RbVP2O7 (P21/c): theory against experiment

### Volume
| source | value | notes |
|---|---|---|
| r2SCAN+U | 13.71 Å³/atom | calculated |
| expt. | 13.61 Å³/atom | diffraction |